Simulation summary

Formula  Space group  System  Method  Remark  Result  measured
Hf3Nb2Ga3  P63/mcm  neutral Hf on the Nb site, 32-atom supercell, elemental reference states  LDA  -  defect formation enthalpy ΔHf 0.15 eV  -
lanthana  P6/mmm  N-for-O substitution, doped at 1 in 18, biaxially strained by +2% in the (0001) plane  PBEsol  -  calculated max. energy gap near EF 0.759 eV; calculated energy of the lowest unoccupied state relative to the highest occupied state 0.318 eV  undoped La2O3 (P-3m1): band gap = 6.0 eV
lithium aluminide  R-3m  neutral missing Al atom, Li-rich chemical potentials, 32 atoms per supercell, biaxial ε∥ = +2% in (111)  PBE  doubtful: it includes the strain energy of another functional's geometry  defect formation enthalpy ΔHf 0.52 eV  -
LiO4I  I41/a  -  PBEsol+D3  doubtful: it relaxed to a cell whose proportions differ from the given one's by over 8%  atomic volume 11.9 Å3/atom  LiO4I (P21/c): volume = 14.40 Å³/atom (diffraction)
(0001) InCu3O2 surface  R-3m  13.1 Å thick film  PBE  -  E_vac − E_CBM 3.90 eV  -
ReMoO6  P4mm  vanadium-for-Mo substitution, site fraction 1/4  PET-OMAD-S (machine-learned potential)  -  substitutional energy -0.28 eV  -
rock-salt SnAs  Fm-3m  (001) surface, 14.3 Å film  PBEsol  doubtful  DOS near EF (about ±0.2 eV) 0.424 states/eV per atom  -
MgCdZn2Te4  P-4m2  -  PBE  -  unit cell dimension a 4.493 Å; c-axis lattice parameter 12.82 Å  -
AgCuAl2  P-6m2  In substituting for Ag, 25% In  PBEsol  -  DOS near EF (about ±0.4 eV) 0.358 states/eV per atom  -
SrCa3Hg2Sn2  P-4m2  -  PBE  -  compression modulus 35 GPa  -
Mg2Pd3O8  P63mc  neutral O vacancy (next to 3 Pd), 26-atom cell, from the pure elements  LDA  doubtful: it includes the strain energy of another functional's geometry  defect formation enthalpy ΔHf 2.24 eV  -
PtSeTe  P3m1  P-for-Se substitution, 11.1% P doping  PBE+D3(BJ)  -  unit cell dimension a 3.911 Å; c-axis lattice parameter 4.874 Å; average distance from the dopant site to its 3 nearest neighbors 2.453 Å; volume change per atom -1.147 %  -
LaZnO2  P4/mmm  -  PBE  -  atomic volume 14.2 Å3/atom  -
In2Te5  Cmc21  sheet, 2 layers  HSE06@PBE  -  E_vac − E_CBM 3.87 eV  -
B2 CoFe  Pm-3m  neutral missing Fe atom, calculated in a cell of 32 atoms  PBE  -  DOS near EF (about ±0.4 eV) 0.563 states/eV per atom; spin polarisation in the vicinity of the Fermi level -47.69 %; net μ_spin per cell 69.45 Bohr magnetons; largest atomic spin magnetic moment 2.868 Bohr magnetons  -
FeNiTe2  P-3m1  -  optB86b-vdW  -  calculated Eg 0.00 eV  -